Within PBEsol, FrRbK2Cl4 (space group #10) (remark: without LO-TO splitting) is found to have a highest Γ-point phonon frequency of 154 1/cm. Within PBEsol+D3, Mg2SnSiN4 (space group I-4) (remark: without LO-TO splitting) is found to have a highest Γ-point phonon frequency of 780 1/cm. Within r2SCAN, K2VCl5Br (space group #107) is found to have a volume of 26.4 Å^3/atom. RbTmSe2 (space group #166) was studied in SevenNet-l3i5 (machine-learned potential), where its lowest optical phonon frequency at Γ (imaginary shown as negative) equals 58.65 1/cm. Within MACE-MPA-0 (machine-learned potential), MoMnNi2 (space group #139) is found to have a compression modulus of 183 GPa. Cu2HfTe3 (space group #12) (-3.6% uniaxial deformation along [100], cell otherwise fixed) was studied in r2SCAN, where its strain-induced change in total energy equals 10.36 meV per atom and its stress along the uniaxial loading direction (positive for tension) equals -3.725 GPa. TiAl5TaMn2 (space group #8) was studied in rSCAN, where its density of states N(E) averaged over approximately E_F ± 0.2 eV equals 0.632 states/eV per atom. Within HSE06, Ag12Al5Zn (space group #189) is found to have a theoretical energy gap of 0.00 eV. Within optB86b-vdW, C2H6N10O2 (space group #2) (+1% equibiaxial strain in (001)) (remark: doubtful) is found to have a hole eff. mass (directional harmonic avg.) of 5.506 mₑ. Within HSE06@PBE, Cd2Sn2SiO8 (space group C2/m) (at 10 GPa) (remark: doubtful: the cells may differ in a second way, such as a distortion that only some of them made, so their differences needn't come from the stated change) is found to have a theoretical energy gap of 2.72 eV. Y6Cu4AgAu (space group #139) was studied in r2SCAN, where its theoretical energy gap equals 0.00 eV. Within PET-OMat-S (machine-learned potential), ZrNi5 (space group #12) is found to have an E_f of -0.25 eV per atom. Experimentally, ZrNi5 (F-43m) has a formation enthalpy of -209.9 kJ/mol, or -0.3625 eV/atom (powder, calorimetry).